DFT results

GaAlNSb (space group Cc), As substituting for N, 1 in 8 by DD-r2SCANH+SOC => computed largest Eg near the Fermi energy 0.949 eV, computed ε(lowest unoccupied) − ε(highest occupied) 0.949 eV
LiMnPO4 (space group Cmcm), neutral P vacancy, 28-atom cell by DD-r2SCANH (remark: not the ground state; doubtful) => computed largest Eg near the Fermi energy 1.690 eV, computed ε(lowest unoccupied) − ε(highest occupied) 1.690 eV
Hf3S2SeTe3 (space group P31m) by PBE0 (remark: doubtful) => computed largest Eg near the Fermi energy 1.336 eV, computed ε(lowest unoccupied) − ε(highest occupied) 1.336 eV
ordered Hf0.75Zr0.25S0.5Se1.5, sheet by SCAN+rVV10 => computed largest Eg near the Fermi energy 1.003 eV, computed ε(lowest unoccupied) − ε(highest occupied) 1.003 eV
ordered Mg2Sn0.5Si0.5O4 (space group No. 156) by HISS => computed largest Eg near the Fermi energy 5.877 eV, computed ε(lowest unoccupied) − ε(highest occupied) 5.877 eV
Cd6STe5 (space group No. 156), Al_Cd (site 4 of 6), 1 out of 18 by HSE => computed largest Eg near the Fermi energy 1.132 eV, computed ε(lowest unoccupied) − ε(highest occupied) 0.000 eV
red lead (space group No. 55), Be_Pb (site 2 of 2), 1 out of 12 by HSE => computed largest Eg near the Fermi energy 2.169 eV, computed ε(lowest unoccupied) − ε(highest occupied) 2.169 eV; vs experiment: undoped Pb3O4 (red lead, P42/mbc): band gap = 2.25 eV
Mg2Cd3Zn3S8 (space group Pm) by HSE => computed largest Eg near the Fermi energy 2.846 eV, computed ε(lowest unoccupied) − ε(highest occupied) 2.846 eV
alpha-molybdenum trioxide, Au_Mo, with 12.5% gold by HSEsol => computed largest Eg near the Fermi energy 1.776 eV, computed ε(lowest unoccupied) − ε(highest occupied) 1.776 eV, net magnetic moment of the simulation cell (spin only) 1 Bohr magnetons, highest spin moment of any atom 0.881 Bohr magnetons; vs experiment: undoped MoO3 (orthorhombic layered, Pnma): band gap = 3.0 eV
AgInTe2 (space group I-42d), Y substituting for Ag, 1 in 8 by HSE => computed largest Eg near the Fermi energy 0.876 eV, computed ε(lowest unoccupied) − ε(highest occupied) 0.000 eV; vs experiment: undoped AgInTe2 (I-42d): band gap = 1.04 eV
Cd2As3I (space group No. 15) by GGA-PBEsol => computed largest Eg near the Fermi energy 0.739 eV, computed ε(lowest unoccupied) − ε(highest occupied) 0.739 eV
Ga7PAs2Sb4 (space group Imm2), neutral Sb-on-As antisite (site 1 of 2), 28-atom cell by HSE => computed largest Eg near the Fermi energy 0.927 eV, computed ε(lowest unoccupied) − ε(highest occupied) 0.927 eV
γ-Sr2GeSe4 by HISS => computed largest Eg near the Fermi energy 3.162 eV, computed ε(lowest unoccupied) − ε(highest occupied) 3.162 eV; vs experiment: band gap = 2.0 eV (optical)
InGa2Al3As6 (space group R3) by HSE => computed largest Eg near the Fermi energy 1.608 eV, computed ε(lowest unoccupied) − ε(highest occupied) 1.608 eV
ordered CdSnAs1.5Sb0.5 (space group No. 5), neutral v_Sn, supercell size: 32 atoms by HLE16 => computed largest Eg near the Fermi energy 0.207 eV, computed ε(lowest unoccupied) − ε(highest occupied) 0.207 eV
Na2CsH2F (space group No. 71) by GW (G0W0@r2SCAN) => computed largest Eg near the Fermi energy 5.276 eV, computed ε(lowest unoccupied) − ε(highest occupied) 5.276 eV
BiTlLiCs (space group No. 160) by GGA-PBEsol => computed largest Eg near the Fermi energy 0.329 eV, computed ε(lowest unoccupied) − ε(highest occupied) 0.329 eV
stannite-type copper cadmium tin selenide by r2SCAN+rVV10 => computed largest Eg near the Fermi energy 0.481 eV, computed ε(lowest unoccupied) − ε(highest occupied) 0.018 eV; vs experiment: band gap = 0.96 eV
Cs2Li2ZrSe4 (space group C222), As substituting for Se, 1 in 16 by B3LYP => computed largest Eg near the Fermi energy 1.828 eV, computed ε(lowest unoccupied) − ε(highest occupied) 1.742 eV, net magnetic moment of the simulation cell (spin only) 1 Bohr magnetons, highest spin moment of any atom 0.444 Bohr magnetons
vanadium monoselenide (space group No. 63), Mg_V, 1 out of 16 by r²SCAN => computed largest Eg near the Fermi energy 1.157 eV, computed ε(lowest unoccupied) − ε(highest occupied) 1.157 eV
InAl4Sb5 (space group I-4m2) by SOGGA => computed largest Eg near the Fermi energy 0.952 eV, computed ε(lowest unoccupied) − ε(highest occupied) 0.952 eV
ordered Ga0.2Al0.8P0.8As0.2 (space group No. 82), Te_P, 1 out of 16 by HSE => computed largest Eg near the Fermi energy 2.072 eV, computed ε(lowest unoccupied) − ε(highest occupied) 0.000 eV
orthorhombic Mn2Ca3O7 (space group No. 36) by HSE (remark: not the ground state) => computed largest Eg near the Fermi energy 1.900 eV, computed ε(lowest unoccupied) − ε(highest occupied) 1.900 eV, highest spin moment of any atom 2.689 Bohr magnetons; vs experiment: band gap = 1.29 eV (polycrystal, 295 K, diffuse reflectance)
ordered AlP0.8Sb0.2 (space group No. 8), Ga_Al (site 5 of 5), 1 out of 25 by r2SCAN+rVV10 => computed largest Eg near the Fermi energy 0.898 eV, computed ε(lowest unoccupied) − ε(highest occupied) 0.898 eV